Formula & Symmetry & Case & Theory & Result & expt. \\
\hline
Pd$_{2}$AuGa$_{2}$ & P4/mbm & - & rev-vdW-DF2 & DOS within ~0.4 eV of E$_{F}$ 0.308 states/eV per atom & - \\
NaLi$_{2}$AsO$_{4}$ (110) & Pmn2$_{1}$ & 8.4 Å film & HSE06 & computed lowest direct bandgap 5.738 eV & - \\
Zn5SSe2Te2 & I-4m2 & (100) surface, 8.2 Å film & HSE06 & E$_{surf}$ 0.30 J/m² & - \\
Sb$_{2}$Se$_{2}$Te & R3m & - & r2SCAN+rVV10 & lattice constant a 4.119 Å; c lattice constant 29.71 Å & a = 4.112, c = 29.495 Å (diffraction) \\